Calculated properties

Within PBE, TaZrSi2 (Pmm2) (in the TiTaSi2 lattice) is found to have a ⟨dNN⟩ of 2.594 Å and a mean Zr-site bond distance (CN = 12) of 2.817 Å.
Within MACE-MPA-0 (machine-learned potential), AlInFe2Sc4 (Pmmm) (-1.2% equibiaxial strain in (010)) is found to have an energy relative to the unstrained structure of 2.686 meV/atom and a mean in-plane stress (negative in compression) of -2.007 GPa.
Fe3Mo5Zr4 (C2/m) (+1% [010] uniaxial strain) was studied in PBE, where its lattice constant a equals 9.148 Å, its b equals 5.270 Å, its lattice parameter c equals 8.959 Å, its density equals 8.270 g/cc, its ⟨dNN⟩ equals 2.732 Å and its shortest Fe–X distance (X in the first shell) equals 2.552 Å.
MoTi2N3 (Immm) was studied in SevenNet-l3i5 (machine-learned potential), where its bulk modulus B equals 253 GPa.
NiCoHfSi2 (I-4m2) (shear strain of +2.25% between the [100] and [001] directions) was studied in PBE, where its magnetic moment per atom equals 0.17 μB per atom.
A freestanding sheet of Re2SSe3 was studied in CHGNet 0.3.0 (machine-learned potential) (remark: doubtful: the cells may differ in a second way, such as a distortion that only some of them made, so their differences needn't come from the stated change), where its mean 2D Young's modulus equals 21.07 N/m.
Pt4GeSi3 (Pm) was studied in LDA, where its V/N equals 15.1 Å3/atom.
Within PBE, HfSiO4 (hafnium silicate) (C2) is found to have a mean Hf-site bond distance (CN = 4) of 1.941 Å.
CuAl2-type In2Ag was studied in PBEsol, where its electronic DOS in a window of about ±0.2 eV centered on the Fermi energy equals 0.425 states/eV per atom.
Ge6SeTe5 (Cm) (-2% equibiaxial strain in (001)) was studied in r2SCAN, where its hole conductivity effective mass (directional harmonic mean) equals 0.186 mₑ, its energy relative to the unstrained structure equals 3.907 meV/atom and its mean in-plane stress (negative in compression) equals -1.085 GPa.
Within PBEsol, Zn2MgPAs (P3m1) (in the MgCd2PAs lattice) is found to have a C11 of 72.93 GPa, a C12 of 17.60 GPa, a C13 of 10.95 GPa, a C33 of 70.53 GPa and a C44 of 0.23 GPa.
Within PBE, In2PSb (R3m) (+2% equibiaxial strain in (0001)) is found to have a strain component in the direction normal to (0001) of -1.071 %.
Experimentally, AlP (phase not stated) has a band gap of 2.45 eV (approximate). wurtzite AlP (P63mc) was studied in HSE06, where its calculated bandgap energy equals 2.67 eV.
Measurements on GaIn3As4 (alloy, F-43m) find a band gap of 0.57 eV (13 K, photoluminescence). Within HSEsol, GaIn3As4 (P-43m) is found to have a calculated lowest direct band-gap energy E_dir of 0.164 eV.
ThCr2Si2-type Co2BaAs2 was studied in PBE, where its V/N equals 19.9 Å3/atom.
As measured, PbTiO3 (P4mm) has a bulk modulus of 85.7 GPa (tetragonal perovskite, X-ray diffraction). tetragonal lead titanate (P4mm) was studied in SCAN (remark: doubtful: it relaxed to a cell whose proportions differ from the given one's by over 8%), where its bulk modulus B equals 86 GPa.
InYO3 (P3m1) was studied in GW (G0W0@PBE), where its calculated lowest direct band-gap energy E_dir equals 3.162 eV.
Experimentally, Bi (R-3m) has a volume of 34.99 Å³/atom (4 K, diffraction). Within PW91, rhombohedral bismuth (R-3m) is found to have a V/N of 37.2 Å3/atom.
Pd2AuAg (C2/m) was studied in vdW-DF-cx, where its formation enthalpy equals -0.05 eV atom⁻¹.
Within PBEsol, Zr2SrBaO6 (Fm-3m) (under an applied pressure of 8 GPa) (remark: doubtful) is found to have a hole conductivity effective mass (directional harmonic mean) of 1.185 mₑ.
Within AM05, HfWSiPd (Pmmm) is found to have an electronic DOS in a window of about ±0.2 eV centered on the Fermi energy of 0.571 states/eV per atom.
As measured, MnLi2O3 (C2/m) has a volume of 8.32 Å³/atom (diffraction). layered MnLi2O3 (C2/m) was studied in PBE+U, where its V/N equals 8.6 Å3/atom.
Within SevenNet-l3i5 (machine-learned potential), Gd2NClI2 (P-4m2) is found to have a lowest zone-center optical phonon frequency (negative if imaginary) of -180.6 cm-1.
Within PET-OMAD-S (machine-learned potential), FeMnVTi (P4mm) (under an applied pressure of 2.5 GPa) is found to have a V/N of 11.8 Å3/atom.
Within LDA, Ni2GeSi (P2_1/m) (+1.6% equibiaxial strain in (100)) is found to have an electronic DOS in a window of about ±0.2 eV centered on the Fermi energy of 0.312 states/eV per atom.
TiZrBa2O6 (P4/mmm) (under an applied pressure of 8 GPa) was studied in r²SCAN+SOC, where its V/N equals 13.2 Å3/atom.
Sn2CuCdO6 (R3) was studied in MACE-MPA-0 (machine-learned potential) (remark: without LO-TO splitting), where its highest optical phonon frequency at Γ equals 552 cm-1.
Al3As2P (P3m1) was studied in PET-MAD-S 1.6+D3(BJ) (machine-learned potential), where its C44 equals 37.08 GPa, its ν (Hill average) equals 0.259, its estimated Vickers hardness (empirical correlation) equals 6.384 GPa, its isotropic aggregate VP equals 6.248 km s⁻¹, its isotropic aggregate VS equals 3.565 km s⁻¹ and its ΘD (elastic) equals 422.4 K.
Cd2PCl (R3m) (+2.4% biaxial strain in the (0001) plane) was studied in PBEsol, where its lattice constant a equals 4.392 Å, its lattice parameter c equals 20.12 Å, its density equals 4.316 g/cc, its ⟨dNN⟩ equals 2.546 Å, its shortest Cl–X distance (X in the first shell) equals 2.769 Å and its longest Cl–neighbour distance in the first coordination sphere equals 2.993 Å.
PdPtGeSi (P4mm) was studied in PET-OMat-S (machine-learned potential), where its C44 equals 54.59 GPa and its ν (Hill average) equals 0.364.
Within MACE-MPA-0+D3(BJ) (machine-learned potential), Al2ScN3 (P3m1) is found to have a formation enthalpy of -1.50 eV atom⁻¹.
PbAl10InBa10 (Pmm2) was studied in MACE-MPA-0 (machine-learned potential) (remark: without LO-TO splitting), where its highest optical phonon frequency at Γ equals 266 cm-1.